Computed values

Cd5Se3Te3Zn [Cm] / r2SCAN meta-GGA / mean interatomic distance between cadmium and its 4 nearest neighbouring atoms: 2.739 Å
beta-Si3N4 [P63/m], neutral Li interstitial, 42-atom cell, N-rich / r2SCAN meta-GGA / defect formation energy: 2.61 eV
GaInPSb [P3m1], Sn on the Ga site (next to 4 P), 12.5% Sn / HSE06 hybrid DFT / computed E_LUMO − E_HOMO: 0.000 eV
HfZrC2 [R-3m], B substituting for C, 1 in 14 / DFT (PBEsol) (remark: doubtful) / substitutional energy: 1.17 eV
diamond-cubic Ge [Fd-3m], (111) surface, 16.3 Å film, hydrogen-capped / r2SCAN meta-GGA / E_vac − E_VBM: 4.49 eV
Al5Ga3P4Sb4 [R3m], neutral Al vacancy (site 3 of 5), 48-atom cell, from the pure elements / SevenNet-0+D3(BJ) (machine-learned potential) / defect formation energy: 1.86 eV
(110)-oriented CuOsZr2 surface [P4/mmm], 9.2 Å film / MACE-MPA-0 (machine-learned potential) / surface energy γ: 1.57 J m-2
WMo2C3 [P-6m2], Hf substituting for W, 1 in 4 / DFT-LDA / substitutional energy: 0.72 eV
ZrTi3O8 [Cm], neutral O interstitial, 36-atom cell, from the pure elements / DFT (PBE) (remark: doubtful: it includes the strain energy of another functional's geometry) / defect formation energy: 1.20 eV
ordered PdGe0.25Si0.75 [R3], As on the Ge site, 1 in 4 / DFT (PBE) / unit-cell edge length a: 6.863 Å / c-axis length: 8.836 Å / doped-site bond distance d_avg, averaged over the 13 nearest neighbours: 2.867 Å / lattice volume change on a per-atom basis: 0.303 %
GeSbScSe4 [R3m] / vdW-DF-cx / ΔHf: -0.49 eV per atom
C2NbTi [R-3m], B on the C site, 25% B / r2SCAN meta-GGA / density of states N(E) averaged over approximately EF ± 0.4 eV: 0.278 states/eV per atom
Ag2CuSn [Pmn21] / PET-OMat-S (machine-learned potential) / volume: 17.8 Å³/atom
ordered Ga0.5Al0.5N, thin (11-20)-oriented layer, about 8 Å thick, with Y for the outermost Al / PW91 / E_vac − E_VBM: 3.74 eV
CNNbTi [P-6m2] / AM05 / density of states N(E) averaged over approximately EF ± 0.4 eV: 0.487 states/eV per atom
NbS3SeSn [P3m1], neutral Se vacancy, 24-atom cell / PBE+D3(BJ) / average displacement of first-nearest-neighbor atoms away from the defect site: 0.325 Å / maximum displacement of a host atom from its unrelaxed position: 0.377 Å
CLuRu3 [Cmmm], neutral C interstitial, under +2.4% of biaxial strain in the (110) plane (on the ordered crystal's own axes), 30-atom cell, from the pure elements / PET-OMAD-S (machine-learned potential) / defect formation energy: 0.52 eV
(110)-oriented sphalerite zinc(II) selenide surface, 15.9 Å film / DFT (PBEsol) / E_vac − E_VBM: 5.65 eV; vs experiment: ionisation energy 6.82 eV ((110) face, photothreshold)
PbCdTe2 [R3m], sheet, 1 layer / PBE+D3(BJ) / cleavage energy Ecl: 0.34 J m-2
GaAl4P4As [R3m] / r2SCAN meta-GGA / unit-cell edge length a: 3.898 Å / c-axis length: 47.75 Å / volumetric mass density: 2.984 g/cm3 / average nearest-neighbour interatomic distance: 2.376 Å / shortest interatomic distance d_min: 2.368 Å
(100)-oriented InN3ScY surface [Imm2], 5.0 Å film / PBE+rVV10L / computed band gap: 0.00 eV
Cd2MgO3 [P3m1] / PET-MAD-S 1.6+D3(BJ) (machine-learned potential) / volume: 14.5 Å³/atom
Hf5N6Zr [P2/m], As on the N site (site 2 of 4), 1 in 12 / DFT (PBEsol) / density of states N(E) averaged over approximately EF ± 0.4 eV: 0.296 states/eV per atom
ScInSi2O7 [C2], Pb substituting for In, 1 in 4 / DFT (PBE) (remark: doubtful: it includes the strain energy of another functional's geometry) / substitutional energy: 2.10 eV
(110)-oriented AuNi2TiZn2 surface [P4mm], 8.4 Å film / DFT (PBE) / computed band gap: 0.00 eV
(110)-oriented ordered PbS0.5Se0.5 surface [P4/mmm], 9.0 Å film / HSEsol / computed band gap: 1.05 eV; vs experiment: bulk PbS0.5Se0.5 (alloy, Fm-3m): band gap 0.33 eV (300 K)
(110)-oriented RuTa2W surface [P4/mmm], 6.7 Å film / WC (remark: doubtful: it includes the strain energy of another functional's geometry) / surface energy γ: 3.25 J m-2
GaIn2O6Sc [R3], W on the In site (site 2 of 2), 1 in 8 / DFT (PBE) / net spin magnetic moment per cell: 2.927 μ_B
molybdenum monoarsenide [I4_1md], P on the As site, under +0.5% of biaxial strain in the (001) plane, 25% P / WC / density of states N(E) averaged over approximately EF ± 0.4 eV: 0.646 states/eV per atom
As3O14PSi2 [P1] / DFT (PBEsol) / volumetric mass density: 4.269 g/cm3 / average nearest-neighbour interatomic distance: 1.659 Å / unit-cell edge length a: 4.494 Å / unit-cell edge length b: 6.492 Å / c-axis length: 7.387 Å / mean interatomic distance between phosphorus and its 4 nearest neighbouring atoms: 1.544 Å
HfZrO4 [I41/a], (110) surface, 5.3 Å film / r2SCAN meta-GGA / E_vac − E_VBM: 5.27 eV
ordered LiCl0.6Br0.4 [R-3m] / DFT (PBE) / hole effective mass mh* harmonically averaged over directions: 0.836 m_0